Ni5PtSi6 [Pmm2, No. 25]; PBEsol; theoretical density: 7.646 g/cm^3; mean NN distance: 2.315 Å; a-axis length: 3.086 Å; length of lattice vector b: 3.262 Å; cell parameter along the c axis: 14.18 Å; mean distance d_avg of the 6 nearest atoms from the Pt site: 2.461 Å
Mo4Ta3 [I4/mmm, No. 139]; PBEsol; mean atomic volume: 16 A^3/atom
LiO2Br [P42/ncm]; DD-RSH-CAM; calculated band-gap energy: 5.0 eV
Ni2PdPtSi4 [P1, No. 1]; r2SCAN; calculated band-gap energy: 0.0 eV
Fe2Ni2Pt3 [I4mm, No. 107]; PET-OMat-S (machine-learned potential); formation energy: -0.1 eV/atom
CSbSc6 [R-3, No. 148]; PBEsol; density of states within about 0.2 eV of the Fermi energy: 1.185 states/eV per atom
CaLa2O4 [Fd-3m, No. 227]; PBEsol; calculated min. direct gap: 3.879 eV
Ge2HgS4Sn [Cmmm, No. 65]; TASK; density of states within about 0.2 eV of the Fermi energy: 0.124 states/eV per atom
Ta4CoNi [F222]; PET-OMat-S (machine-learned potential); E − E(Cmme ordering): -1.719 meV atom⁻¹
MnPt4CoNi3 [Imm2], +3% biaxial strain in the (001) plane, other dimensions held; PBEsol+DMFT; max. long-lived d moment (PM state): 3.765 Bohr magnetons; largest instantaneous d-electron local moment: 3.901 Bohr magnetons
CoPd4Pt3 [C2/m, No. 12]; EAM (force field); G_Hill: 69.11 GPa; Young's modulus (Voigt–Reuss–Hill average): 190.4 GPa; polycrystalline Poisson's ratio ν (Hill average): 0.378; polycrystalline longitudinal elastic wave velocity v_l: 4.756 km/s; transverse acoustic velocity v_T in polycrystalline form: 2.109 km/s; Debye temperature derived from elastic moduli: 292.0 K
Zr4N2O5 [I4cm], -2% biaxial strain in the (110) plane; MACE-MPA-0+D3(BJ) (machine-learned potential); mean atomic volume: 12 A^3/atom
Al7Cu4Ni2Sn [Pm, No. 6]; r2SCAN; formation energy: -0.2 eV/atom
L12 HfPt3 [Pm-3m, No. 221]; r2SCAN; density of states within about 0.2 eV of the Fermi energy: 0.059 states/eV per atom; G_Hill: 120.8 GPa; Young's modulus (Voigt–Reuss–Hill average): 312.3 GPa; C11: 383.1 GPa; C12: 185.7 GPa; C44: 138.2 GPa
AuCu2Sn3 [P63/mmc, No. 194]; SevenNet-0 (machine-learned potential); C44: 22.55 GPa; polycrystalline Poisson's ratio ν (Hill average): 0.402; polycrystalline longitudinal elastic wave velocity v_l: 3.278 km/s; transverse acoustic velocity v_T in polycrystalline form: 1.325 km/s; Debye temperature derived from elastic moduli: 162.8 K
cadmium germanium diphosphide chalcopyrite, ε_biax = +4.5% in the (001) plane, all other strains zero; TASK; calculated band-gap energy: 1.2 eV; vs lab value: unstrained CdGeP2 (I-42d): band gap 1.8 eV (0 K)
scheelite-type INaO4 [I41/a, No. 88], under biaxial strain of -0.5% in the (001) plane; PET-OMAD-S (machine-learned potential); mean atomic volume: 14 A^3/atom; vs lab value: unstrained INaO4 (I41/a): volume 14.18 Å³/atom (diffraction)
ordered Sn0.4Ge0.6Se [R-3m, No. 166]; r2SCAN; a-axis length: 4.081 Å; cell parameter along the c axis: 50.23 Å; theoretical density: 5.845 g/cm^3; mean NN distance: 2.864 Å
BBi2Ni6 [Fm-3m, No. 225]; HSE12s; calculated band-gap energy: 0.0 eV
Fe2Mn5Ni7 [P4/mmm, No. 123], under biaxial strain of +3.6% in the (001) plane; HSE06; calculated band-gap energy: 0.0 eV
Y6AgIn5 [Cmmm]; r2SCAN; mean atomic volume: 26 A^3/atom
C18H12Br4 [P-1, No. 2]; rVV10; mean atomic volume: 12 A^3/atom
Ge3NiS4 [Pmmm, No. 47], lattice parameters set to SnGe3S4 values; PBEsol+DMFT; calculated band-gap energy: 0.0 eV
Co4Pt5Cd [P4/mmm]; LDA; magnetic moment: 0.9 Bohr magnetons per atom
C4H6N4O3Te2 [P-1, No. 2]; HSE06+D3(BJ); mean atomic volume: 12 A^3/atom
Ag2Te3 [Fdd2, No. 43]; MACE-MPA-0 (machine-learned potential); formation energy: 0.0 eV/atom
C24H56BiI9N4 [P-1], -1.5% uniaxial strain along [010]; r2SCAN+SOC; conduction-band effective mass: 3.12 m₀
Ra4SrTe5 [R-3m, No. 166]; PET-MAD-S 1.6 (machine-learned potential); bulk modulus: 26 GPa
MgZn5Se4Te2 [P31m]; HSE06; a-axis length: 7.204 Å; cell parameter along the c axis: 6.825 Å; theoretical density: 4.992 g/cm^3; mean NN distance: 2.509 Å
ilmenite-type CuO3V [R-3, No. 148], under uniaxial strain of +3% in the [0001] direction; r2SCAN; E(ε) − E(0): 4.144 meV atom⁻¹; stress along the uniaxial loading direction (positive for tension): 4.838 GPa
BaMn4P4Y [P4/mmm, No. 123], external pressure of 4.5 GPa; LDA; calculated band-gap energy: 0.0 eV
cubic sodium metatantalate; PBEsol; polycrystalline Poisson's ratio ν (Hill average): 0.263; polycrystalline longitudinal elastic wave velocity v_l: 7.288 km/s; transverse acoustic velocity v_T in polycrystalline form: 4.136 km/s; Debye temperature derived from elastic moduli: 593.3 K